* ordered Cd$_{0.5}$Zn$_{0.5}$S$_{0.5}$Se$_{0.5}$ (P6$_3$mc): hybrid DFT (HSE06) density 4.935 g/cc, average nearest-neighbor distance 2.428 Å, cell length a 4.091 Å, unit-cell edge length c 13.41 Å, Cd-site bond length averaged over the 4 nearest neighbours 2.560 Å
* ZnHg4Se2Te3 (I-4m2), +0.5% biaxial strain in the (001) plane: hybrid DFT (HSE06) computed smallest valence-to-conduction band gap at the same k-point 0.177 eV
* ordered Mg$_{0.2}$Cd$_{0.4}$Zn$_{0.4}$O (C222$_1$): TPSS (remark: doubtful: it includes the strain energy of another functional's geometry) ΔE relative to the I-4m2 configuration -4.735 meV/atom
* Zr$_4$O$_4$TeS$_3$ (I4mm): rev-vdW-DF2 (remark: doubtful) electron effective mass 0.42 m_0
* Ni$_6$In$_2$Sn$_4$BiSb (P1): DFT (r2SCAN) density 9.095 g/cc, average nearest-neighbor distance 2.592 Å, cell length a 6.434 Å, unit-cell parameter b 6.685 Å, unit-cell edge length c 6.690 Å, average distance from the In site to its first coordination shell 2.881 Å
* Ag$_2$Sb$_2$MnSe$_6$ (C2/m): DFT (r2SCAN) magnetic moment 0.38 Bohr magnetons per atom
* SrPt$_4$Bi$_6$ (C2/c): DFT-PBEsol electronic DOS in a window of about ±0.4 eV centered on the Fermi energy 0.306 states/eV per atom
* potassium niobate (Pm-3m), at 4 GPa: DFT (r2SCAN) V/N 12.5 Å³/atom [measured: KNbO3 (P4mm) at ambient pressure: volume = 12.98 Å³/atom (diffraction)]
* GaSeBr7 (Pc), +2% uniaxial strain along [100], other dimensions held: PBEsol0 computed band-gap energy 3.82 eV
* Cs$_4$IrS$_4$ (C2/m), [100] axis strained by +3%, remaining dimensions unchanged: DFT-PBEsol (remark: not the ground state; doubtful: the gap is so narrow that the bands may be crossed or inverted) computed band-gap energy 0.03 eV
* MgIr2Sn2 (P-3m1): hybrid DFT (HSE06) electronic DOS in a window of about ±0.2 eV centered on the Fermi energy 0.317 states/eV per atom, Hill shear modulus 60.42 GPa, Young's modulus (Voigt–Reuss–Hill average) 159.0 GPa, single-crystal elastic constant C11 204.6 GPa, single-crystal elastic constant C12 97.77 GPa, single-crystal elastic constant C13 100.7 GPa
* PdSnBi (R-3m): r²SCAN+rVV10 computed band-gap energy 0.00 eV